compound & symmetry & case & functional & remark & result & experiment \\
\hline
PbNd2S4 & I-42d, no. 122 & - & HSE06 hybrid DFT & 4f levels left out & calculated band gap 2.7 eV & - \\
Ca2NiTiO5 & P2_1/m, no. 11 & - & r²SCAN+rVV10 & - & shear modulus 65 GPa; Young's modulus 172 GPa & - \\
NaPt3O6 & Cmmm, no. 65 & - & GGA-PBEsol & - & volume 11 Å³/atom & - \\
Mg6B14O25NI & F23, no. 196 & spin polarisation off & r²SCAN+U & - & volume 9 Å³/atom & - \\
orthorhombic Sr2Si & - & - & r2SCAN meta-GGA & - & bulk modulus 31 GPa & - \\
KBaBiTeO6 & R3, no. 146 & - & r2SCAN meta-GGA & - & volume 15 Å³/atom & - \\
Cu3CdFeGaTa2O12 & P-1 & - & r²SCAN+U & the magnetic order is undecided & largest atomic moment 4.03 μB; magnetisation 0.11 T; lead of parallel spins over the best other order -22 meV per magnetic atom & - \\
CaGd2BeAl2Si2O12 & I41/acd & - & r2SCAN meta-GGA & the magnetic order is undecided & largest atomic moment 6.86 μB; magnetisation 0.00 T; lead of parallel spins over the best other order 0.0 meV per magnetic atom & - \\
Ag2BeSiSe4 & I-42m, no. 121 & gap: HSE06, wavelength: 248, period: 100, width: 30, height: 150 & r²SCAN with the gap of HSE06, with independent particles & - & film's refractive index n at 248 nm 3.15; film's extinction coefficient k at 248 nm 1.12 & - \\
trigonal LiNbO3 & - & - & r2SCAN meta-GGA & with a line 81% as strong at 156 cm⁻¹ & strongest Raman line between 120 and 400 cm⁻¹ 253 cm⁻¹ & - \\
cubic ZrW2O8 & P2_13, no. 198 & (110) facet & r2SCAN meta-GGA & - & surface energy 0.7 J/m2 & - \\
NiPd2GaTe2 & P6_3/mmc, no. 194 & - & phonons alone in r²SCAN, at 300 K & - & mean free path of electrons at 300 K in r2SCAN 5.1 nm & - \\
Heusler DyCu2In & - & compare: mixture & RPBE against the same mixture & - & energy in RPBE above the mixture of its competing phases 22 meV per atom & - \\
Ta2VO6 & Pbcn, no. 60 & temperature: 300 & Boltzmann equation in r²SCAN+U & without scattering by spins & mean lattice thermal conductivity in r2SCAN+U at 300 K 7.69 W/(m K); lattice thermal conductivity in its worst direction at 300 K by the Boltzmann equation in r2SCAN+U 5.88 W/(m K); ratio of the best direction's lattice thermal conductivity to the worst's at 300 K by the Boltzmann equation in r2SCAN+U 1.69 & - \\
Cu3In & Fm-3m, no. 225 & - & r²SCAN+rVV10 & - & magnetic moment 0.0 μB/atom & - \\
scheelite-type YAsO4 & I4_1/a, no. 88 & - & r2SCAN meta-GGA & - & magnetic moment 0.0 μB/atom & - \\
CsRb2TaTe4 & Pnma, no. 62 & temperature: 300 & Boltzmann equation in r²SCAN+rVV10 & - & mean lattice thermal conductivity at 300 K by the Boltzmann equation in r2SCAN 0.25 W/(m K); lattice thermal conductivity in its worst direction at 300 K by the Boltzmann equation in r2SCAN 0.23 W/(m K); ratio of the best direction's lattice thermal conductivity to the worst's at 300 K by the Boltzmann equation in r2SCAN 1.12; mean width of the phonons, as a share of their frequency, in r2SCAN with dispersion forces at 300 K 5.7 %; share of the lattice thermal conductivity that is tunnelling between modes in r2SCAN with dispersion forces at 300 K 39 % & - \\
Ca2Mg(CO3)3 & C2, no. 5 & - & r2SCAN meta-GGA & - & volume 12 Å³/atom & - \\
VO2F & Pnma, no. 62 & (301) facet & r²SCAN+rVV10 & - & surface energy 0.3 J/m2 & - \\
Bi2Nb3Te5 & I-43m, no. 217 & temperature: 600, bands: hse06, carriers: electrons, doping: 19 & r²SCAN's bands fitted to HSE06's (with spin-orbit coupling) & - & band gap of the bands used, in HSE06 with spin-orbit coupling 0.83 eV & - \\
Sc2Tc3Ni & P6_3/mmc, no. 194 & - & r2SCAN meta-GGA & - & bulk modulus 184 GPa & - \\
SnTe & P2_13, no. 198 & - & HSE06 hybrid DFT & - & calculated least direct gap 1.36 eV; calculated band gap with spin-orbit coupling 1.20 eV & SnTe (NaCl type, Fm-3m): band gap = 0.18 eV (at L); SnTe (rock salt, Fm-3m): band gap = 0.18 eV \\
NaGaSb4 & F222, no. 22 & - & r²SCAN+rVV10 with independent particles and G0W0's gap & - & spread of the onset of absorption between polarisations 0.22 eV; electronic permittivity by independent particles 14.69; limiting solar efficiency of a film 30 nm thick 14.6 %; absorption coefficient at 589 nm 44.10 per μm & - \\
GaCrVO4F & C2/m, no. 12 & temperature: 300 & Boltzmann equation in the hybrid HSE06 & without scattering by spins & mean lattice thermal conductivity at 300 K by the Boltzmann equation in HSE06 22.76 W/(m K); lattice thermal conductivity in HSE06 at 300 K in the worst direction 8.39 W/(m K); ratio of the lattice thermal conductivity in HSE06 at 300 K in the best direction to that in the worst 5.1 & - \\
LiSr2ReO6 & I4/m, no. 87 & - & r2SCAN meta-GGA & - & magnetic moment 0.0 μB/atom & - \\
SrZrN2 & R-3m, no. 166 & - & r2SCAN meta-GGA & - & calculated least direct gap 1.13 eV & - \\
LiCaAlF6 & P-31c, no. 163 & - & r2SCAN meta-GGA & - & bulk modulus 75 GPa & - \\
Ta3Tc & P4/nmm, no. 129 & - & r2SCAN meta-GGA & - & shear modulus 109 GPa; Young's modulus 282 GPa & - \\
SiC & Cmc2_1, no. 36 & - & r2SCAN meta-GGA & - & density 3.19 g/cm³; energy above competing phases 34 meV/atom; cohesive energy 6.41 eV/atom & SiC (4H, P63mc): density = 3.22 g/cm³ (298 K, from lattice parameters); SiC (phase not stated): cohesive energy = 6.34 eV per atom (bulk 3D crystal) \\
Sr2TiVO6 & I4/mmm & - & HSE06, on the structure from r²SCAN+U, of the electrons alone, at long wavelengths & - & refractive index 2.317; birefringence 0.053 & - \\
Sr3Ga4Al3Ge16 & P-43n, no. 218 & - & r2SCAN meta-GGA & - & calculated band gap 0.0 eV & - \\
BaPt2B2 & I4/mmm, no. 139 & (102) facet & DFT-LDA & - & surface energy 1.1 J/m2 & - \\